{"compound": "BaCaCu4O4", "space_group": "I-4m2", "method": "rigid-ion Morse (force field)", "remark": "doubtful: it relaxed to a cell whose proportions differ from the given one's by over 8%", "lowest zone-center optical phonon frequency (negative if imaginary) [cm-1]": -73.13}
{"compound": "rammelsbergite (NiAs2)", "system": "biaxial ε∥ = +1.6%, (001) plane", "method": "GGA-PBEsol", "lattice constant a [Å]": 4.810, "unit cell dimension b [Å]": 5.852, "length of lattice vector c [Å]": 3.474, "mass per unit volume [g/cm3]": 7.083, "mean nearest-neighbour distance [Å]": 2.360, "distance from nickel to the closest atom in its first coordination shell [Å]": 2.360, "experimental value": "NiAs2 (Pnnm): a = 4.758, b = 5.795, c = 3.544 Å (diffraction, on the paper's own axes); unstrained NiAs2 (rammelsbergite, Pnnm): density = 7.1 g/cm³ (specific gravity of natural mineral, ±0.1)"}
{"compound": "Bi2TaSbO8", "space_group": "Immm, #71", "method": "r2SCAN meta-GGA", "cell volume per atom [Å³ per atom]": 14.2}
{"compound": "lithium indium antimonide (Li2InSb)", "space_group": "P4/mmm, #123", "method": "GGA-PBEsol", "remark": "doubtful: the k-mesh, or the interpolation on it, may be too coarse", "length of lattice vector c [Å]": 6.997, "mass per unit volume [g/cm3]": 5.254, "mean nearest-neighbour distance [Å]": 2.940, "distance from antimony to the closest atom in its first coordination shell [Å]": 2.928, "longest Sb–neighbour distance in the first coordination sphere [Å]": 2.928}
{"compound": "fluorite-type NiSi2", "method": "GGA-PBE", "electronic density of states near the Fermi level (within about 0.2 eV) [states/eV per atom]": 0.303, "average band velocity magnitude at EF [10⁵ m/s]": 6.805}
{"compound": "Co8SiN", "space_group": "P-42m, #111", "method": "PET-OMat-S (machine-learned potential)", "ΔEf [eV per atom]": 0.30}
{"compound": "B5P3As2", "space_group": "Imm2, #44", "method": "r2SCAN meta-GGA", "cell volume per atom [Å³ per atom]": 12.4}
{"compound": "sodium arsenide (NaAs)", "space_group": "P212121, #19", "system": "at a pressure of 4 GPa", "method": "PET-OMat-S (machine-learned potential)", "cell volume per atom [Å³ per atom]": 21.9}
{"compound": "tungsten molybdenum oxide (W2MoO9)", "space_group": "Cmmm, #65", "system": "ε_[010] = -0.75%, uniaxial", "method": "GGA-PBE", "longest O–neighbour distance in the first coordination sphere [Å]": 1.924, "average transverse strain [%]": 0.101}
{"compound": "Hf2NbC2N", "space_group": "I4mm, #107", "method": "GGA-PBE", "cell volume per atom [Å³ per atom]": 11.8}
{"compound": "Ir-Cu compound Ir2Cu", "space_group": "P4/mmm, #123", "method": "GGA-PBEsol", "electronic density of states near the Fermi level (within about 0.2 eV) [states/eV per atom]": 1.395, "G_VRH [GPa]": 70.30, "modulus of elasticity (Hill average) [GPa]": 191.2, "C11 [GPa]": 409.8, "C12 [GPa]": 136.0, "C13 [GPa]": 224.2}
{"compound": "cubic SrRuO3", "space_group": "Pm-3m, #221", "system": "at a pressure of 7.5 GPa", "method": "PET-OMat-S (machine-learned potential)", "cell volume per atom [Å³ per atom]": 12.0, "experimental value": "SrRuO3 (Pnma) at ambient pressure: volume = 12.08 Å³/atom (diffraction)"}
{"compound": "GaAlBSb3", "space_group": "C2221", "method": "GGA-PBE", "me* [m_0]": 0.07}
{"compound": "SiO2", "space_group": "P6222, #180", "method": "GGA-PBE", "remark": "doubtful: it includes the strain energy of another functional's geometry", "relative energy vs. the P1 polymorph [meV/atom]": -24.82}
{"compound": "yttrium scandium aluminum nitride (YScAlN3)", "space_group": "P3m1, #156", "system": "ε_[1-100] = +1.2%, uniaxial", "method": "DFT-LDA", "lowest zone-center optical phonon frequency (negative if imaginary) [cm-1]": 147.6}
{"compound": "hafnium tin selenide (HfSn3Se8)", "space_group": "P-3m1, #164", "system": "biaxial ε∥ = -1.2%, (0001) plane", "method": "PBE+D3(BJ)", "cell volume per atom [Å³ per atom]": 25.1}
{"compound": "wurtzite MgO", "system": "shear strain of +3.38% between the [1-100] and [11-20] directions", "method": "PET-OMAD-S (machine-learned potential)", "lowest zone-center optical phonon frequency (negative if imaginary) [cm-1]": 179.6}
{"compound": "magnesium mercury zinc telluride (MgHgZnTe3)", "space_group": "Imm2, #44", "system": "ε_[010] = +1%, uniaxial", "method": "GGA-PBEsol", "longest Zn–neighbour distance in the first coordination sphere [Å]": 2.667, "average transverse strain [%]": -0.333}
{"compound": "titanium iron silicide (TiFe6Si6)", "space_group": "Cmmm, #65", "method": "GGA-PBE", "remark": "doubtful", "electronic density of states near the Fermi level (within about 0.4 eV) [states/eV per atom]": 0.834, "largest on-site spin moment [μ_B]": 1.379}
{"compound": "LaSbAl2O6", "space_group": "R32, #155", "method": "CHGNet 0.3.0 (machine-learned potential)", "cell volume per atom [Å³ per atom]": 11.0}
{"compound": "lead tin mercury telluride (Pb2SnHgTe4)", "space_group": "P4mm, #99", "method": "GGA-PBE", "remark": "doubtful", "electronic density of states near the Fermi level (within about 0.4 eV) [states/eV per atom]": 0.245}
{"compound": "rhenium aluminum boride (Re2AlB2)", "space_group": "Cmmm, #65", "method": "SevenNet-l3i5 (machine-learned potential)", "lowest zone-center optical phonon frequency (negative if imaginary) [cm-1]": 70.29}
{"compound": "Co-Ni-Cu-Al compound CoNiCuAl3", "space_group": "Pm, #6", "method": "GGA-PBE", "magnetization M [μB/atom]": 0.10}
{"compound": "cadmium zinc telluride (CdZnTe2)", "space_group": "P3m1, #156", "method": "Stillinger-Weber (force field)", "cell volume per atom [Å³ per atom]": 31.0}